Sc2Se (#63) by r²SCAN → elastic constant (C44) 30.0 GPa, elastic constant (C55) 39.1 GPa, elastic constant (C66) 51.6 GPa
CeBr3 (P63/m) by r2SCAN+U shifted to the HSE06 gap → refractive index at long wavelengths 1.91, electronic permittivity 3.65, refractive index at 589 nm 1.95, birefringence at long wavelengths 0.054, birefringence at 589 nm 0.058, Abbe number 37; vs measured: refractive index 2.17 (at 532 nm, Pfund's method)
WRuB (#12) by r²SCAN → unscreened plasma energy of free electrons 4.92 eV, least unscreened plasma energy over polarisations 4.44 eV, sunlight absorbed by an opaque piece 42 %, daylight through a 10 nm film 14 %, width of hyperbolic range 0.00 eV, mean interband ε2 from 800 to 2500 nm 34
Cs3Mg2CdF9 (P-3m1) by r²SCAN → mean Bader charge (Cs) 0.91 e, mean Bader charge (Mg) 1.80 e, mean Bader charge (Cd) 1.49 e, mean Bader charge (F) -0.87 e
K2TlSbCl6 (#146) by r2SCAN+rVV10 → electron density of states mass 4.2 m_e, effective density of conduction states at 300 K 2.2e+20 per cm³, distance to the next conduction band 0.00 eV, hole mass 0.61 m_e, hole density of states mass 0.59 m_e, effective density of valence states at 300 K 1.1e+19 per cm³
NiRe2O8·4H2O (#2) by r2SCAN+U+rVV10 → elastic constant (C45) -3.1 GPa, elastic constant (C46) -2.9 GPa, elastic constant (C56) -1.4 GPa
CaCu3O4 (#223) by HSE06 → sizes of the largest moments within atomic spheres (Cu) 0.67 μB
CsKBeH4 (Cmcm) by r²SCAN → mean electron mass 0.78 m_e
Pd14CuAu (#38) by r²SCAN → magnetisation 0.24 T, spin polarisation at Fermi level -65 %
Sc2TiAuO (#123) by r²SCAN → mean Bader charge (Sc) 1.55 e, mean Bader charge (Ti) 1.22 e, mean Bader charge (Au) -2.75 e, mean Bader charge (O) -1.57 e
Cs4AuBrF2 (#139) by r2SCAN shifted to the HSE06 gap with spin–orbit coupling → refractive index at long wavelengths 1.76, electronic permittivity 3.11, refractive index at 589 nm 1.84, birefringence at long wavelengths 0.016, birefringence at 589 nm 0.022, Abbe number 13
SrMgNiH4 (P213) by r²SCAN → distance to the next valence band 0.00 eV
W2NiRh (#25) by r²SCAN (remark: metallic, and in good metals electrons carry most of the heat) → electronic thermal conductivity by Wiedemann Franz at 300 K 49 W/(m K), bulk over shear modulus 2.39, longitudinal sound speed 5.42 km/s, transverse sound speed 2.81 km/s, mean sound speed 3.14 km/s, Debye temperature 389 K, minimum lattice thermal conductivity 1.1 W/(m K)
LaAsSe (#139) by r2SCAN+rVV10 → states at the Fermi level per eV per atom of its element (La 5d) 0.018, states at the Fermi level per eV per atom of its element (La 4f) 0.018, states at the Fermi level per eV per atom of its element (As 4s) 0.013, states at the Fermi level per eV per atom of its element (As 4p) 0.20, states at the Fermi level per eV per atom of its element (Se 4p) 0.17
LiGaZrCl6 (#163) by r2SCAN+rVV10 → nearest neighbours (Zr–Cl) 2.48 Å, nearest neighbours (Li–Cl) 2.54 Å, nearest neighbours (Ga–Cl) 2.94 Å
Lu4PdGa12 (Im-3m) by r²SCAN → unscreened plasma energy of free electrons 3.62 eV, lowest plasmon 14.51 eV, plasmonic quality −ε1/ε2 at 633 nm 0.24, sunlight absorbed by an opaque piece 32 %, daylight through a 10 nm film 15 %, mean interband ε2 from 800 to 2500 nm 66
CaMnIn4Se8 (#160) by r2SCAN+rVV10 → mean Bader basin volume (Ca) 15.4 Å³, mean Bader basin volume (Mn) 12.6 Å³, mean Bader basin volume (In) 18.6 Å³, mean Bader basin volume (Se) 34.1 Å³
Ba2BiCuO6 (#139) by r²SCAN → interband ε2 (0.5 eV) 5.8, interband ε2 (0.75 eV) 8.3, interband ε2 (1 eV) 14, interband ε2 (1.25 eV) 20, interband ε2 (1.5 eV) 17, interband ε2 (2 eV) 6.2
RbAuPuTe3 (Cmcm) by r2SCAN+rVV10 → nearest neighbours (Au–Te) 2.73 Å, nearest neighbours (Pu–Te) 3.04 Å, nearest neighbours (Rb–Te) 3.65 Å
Cs3BaGe2Cl9 (#164) by r2SCAN+rVV10 → mean electron mass 0.65 m_e
SrNiBi3 (Pmn21) by r2SCAN+rVV10 → colour CIELAB (L*) 80, colour CIELAB (a*) 1, colour CIELAB (b*) 1, colour CIELAB (C*) 2
Hf3Zn3Al (Imm2) by r²SCAN → interband ε2 (3 eV) 11, interband ε2 (5 eV) 12
C3H5N3S (#14) by r2SCAN+rVV10 → electrons per atom (filled shells, S 3p) 3.9, band centre from the valence band top (filled shells, S 3p) -3.84 eV
LaHP2O7·3H2O (Aea2) by r2SCAN+rVV10 → hole density of states mass 4.1 m_e, effective density of valence states at 300 K 2e+20 per cm³, distance to the next valence band 0.03 eV
Y2Rh3Sb (P63/mmc) by r²SCAN → elastic constant (C11) 249 GPa, elastic constant (C12) 72.2 GPa, elastic constant (C13) 97.8 GPa, elastic constant (C33) 256 GPa, elastic constant (C44) 32.0 GPa
EuRu2As2 (#139) by r²SCAN → log moment slope with log volume 0.12, hydrostatic bulk modulus 63.5 GPa
C3BiH9 (P-1) by r2SCAN+rVV10 → electrons per atom (filled shells, H 1s) 0.7, band centre from the valence band top (filled shells, H 1s) -5.65 eV
Fr4NaCl5 (#166) by r2SCAN+rVV10 → nearest neighbours (Na–Cl) 3.01 Å, nearest neighbours (Fr–Cl) 3.49 Å
Rb2WCl6 (#12) by r2SCAN+U+rVV10 → volume 27.2 Å³/atom; vs measured: Rb2WCl6 (Fm-3m): volume 27.42 Å³/atom (293 K, diffraction)
CeSiO4 (#141) by HSE06 → calculated band gap 3.19 eV
CsAcMgS3 (P21/m) by r2SCAN+rVV10 → electrons per atom (filled shells, Cs 5p) 6.0, band centre from the valence band top (filled shells, Cs 5p) -7.30 eV, electrons per atom (filled shells, Ac 6d) 1.8, electrons per atom (filled shells, Ac 5f) 0.5, band centre from the valence band top (filled shells, Ac 5f) -1.89 eV, electrons per atom (filled shells, S 3p) 5.0
PdPtBi (#12) by r²SCAN → states at the Fermi level per eV per atom of its element (Pd 4d) 0.28, states at the Fermi level per eV per atom of its element (Pt 5d) 0.45, states at the Fermi level per eV per atom of its element (Bi 6s) 0.041, states at the Fermi level per eV per atom of its element (Bi 6p) 0.41